Calculated properties

[DFT (r2SCAN)] NpCoGa5 in P4/mmm: V/N = 17.1 Å^3/atom
[r2SCAN+rVV10] RuAsS in P21: V/N = 16.4 Å^3/atom
[hybrid DFT (HSE06)] BaSrTi₂O₆ in P4/mmm, no. 123: V/N = 12.2 Å^3/atom
[hybrid DFT (HSE06)] MgSnN₂ in I4₁/amd, no. 141: V/N = 11.1 Å^3/atom
[DFT (r2SCAN)] MgV11Ga8C4 in C2, no spin: V/N = 12.2 Å^3/atom
[r2SCAN+rVV10] BaIr₂In₉ in P6/mmm, no. 191: V/N = 24.4 Å^3/atom; vs experimental value: volume = 24.16 Å³/atom (293 K, diffraction)
[r2SCAN+rVV10] Na₂MgBr₄ in Cmmm, no. 65: V/N = 27.6 Å^3/atom
[r2SCAN+rVV10] Ca₂Cu₂Zn₁₅ in R3̄m, no. 166: V/N = 15.3 Å^3/atom
[DFT (r2SCAN)] MgHfN₂ in R3̄m, no. 166: V/N = 11.2 Å^3/atom
[DFT (LDA)] TaBe₃ in R3̄m, no. 166: V/N = 9.9 Å^3/atom
[DFT (r2SCAN)] TaV5C4 in C2/m: V/N = 10.8 Å^3/atom
[hybrid DFT (HSE06)] Ba₇MgW₈N₂₄ in P1, no. 1: V/N = 16.6 Å^3/atom
[DFT (r2SCAN)] HoTl in Pm3̄m, no. 221: V/N = 26.4 Å^3/atom; vs experimental value: volume = 26.05 Å³/atom (diffraction)
[r2SCAN+rVV10] Ca3(BO3)As in P63/mmc: V/N = 16.7 Å^3/atom
[DFT (r2SCAN)] Nb₄W₂Mo₃ in P3̄m1, no. 164: V/N = 16.6 Å^3/atom
[DFT (r2SCAN)] Nb8Rh23Al in P4/mmm: V/N = 14.5 Å^3/atom
[DFT (r2SCAN)] La3InC in Pm-3m: V/N = 29.0 Å^3/atom
[DFT (r2SCAN)] HfTi₂N₂ in C2/m, no. 12: V/N = 12.2 Å^3/atom
[vdW-DF-cx] Ta3Se2 in I4/mmm: V/N = 19.0 Å^3/atom
[DFT (r2SCAN)] LaAuZnP2 in P3m1: V/N = 20.8 Å^3/atom
[r2SCAN+rVV10] Cs2NaInBr6 in Fm-3m: V/N = 33.7 Å^3/atom
[DFT (r2SCAN)] Dy₂Ni₂Tl in Cmmm, no. 65: V/N = 20.2 Å^3/atom
[DFT (r2SCAN)] Sc3AlC2 in P63/mmc, no spin: V/N = 16.5 Å^3/atom
[DFT (r2SCAN)] YPd₂Ga₂ in P4/nmm, no. 129, non-spin-polarized: V/N = 18.3 Å^3/atom
[DFT (r2SCAN)] CsPtGe in P6₃/mmc, no. 194: V/N = 30.6 Å^3/atom
[DFT (r2SCAN)] Ag₂GeS₃ in Cmc2₁, no. 36: V/N = 22.4 Å^3/atom; vs experimental value: volume = 22.06 Å³/atom (diffraction)
[DFT (r2SCAN)] SnGeO₄ in P4̄2₁m, no. 113: V/N = 10.7 Å^3/atom
[r2SCAN+rVV10] EuBr₃ in Cmcm, no. 63: V/N = 29.5 Å^3/atom
[hybrid DFT (HSE06)] Bi₄HfSi₅O₁₈ in Pm, no. 6: V/N = 14.4 Å^3/atom
[DFT (r2SCAN)] LaCoGe in P4/nmm, no. 129, non-spin-polarized: V/N = 20.7 Å^3/atom; vs experimental value: LaCoGe (P4/nmm): volume = 20.60 Å³/atom (diffraction)
[r2SCAN+rVV10] gurimite (Ba₃V₂O₈): V/N = 15.6 Å^3/atom; vs experimental value: volume = 15.79 Å³/atom (diffraction)
[DFT (r2SCAN)] Hf₂ZrGe₂ in Cmmm, no. 65: V/N = 19.0 Å^3/atom